Li5CuN2 in Immm | DFT-HSE06 | calculated smallest direct band-gap energy E_g,dir 1.99 eV
Zr2TiNbAl2 in P-6m2 | DFT-r2SCAN | formation enthalpy -0.34 eV per atom
C8O4Se2 in Pnnm, #58 | r2SCAN+D4 | net spin moment 0.00 Bohr magnetons per atom
AlHfTaO6 in C2/m, #12 | DFT-PBE | formation enthalpy -3.02 eV per atom
Sc3GeC in Pm-3m, #221 | DFT-r2SCAN | atomic volume 17.4 Å3/atom
RuTcI4Cl2 in C2/m, #12 | r2SCAN+rVV10 | atomic volume 30.7 Å3/atom
CaC2 in P3121 | DFT-HSE06 | calculated smallest direct band-gap energy E_g,dir 4.65 eV
TaS4 in P2/m | r2SCAN+rVV10 | net spin moment 0.00 Bohr magnetons per atom
BeGeF4 in C222_1, #20 | HSE06+D3 | calculated E_g 6.09 eV
TaNCl in Pmmn, compare: mixture | DFT-PBE | electronic band gap at the PBE level 0.00 eV
HgBeCrF4 in P4_2/mmc, #131 | r2SCAN+rVV10 | calculated E_g 2.02 eV
MoIr3 in Pmmn, #59 | DFT-r2SCAN | atomic volume 14.4 Å3/atom; vs measured: MoIr3 (P63/mmc): volume = 14.29 Å³/atom (diffraction)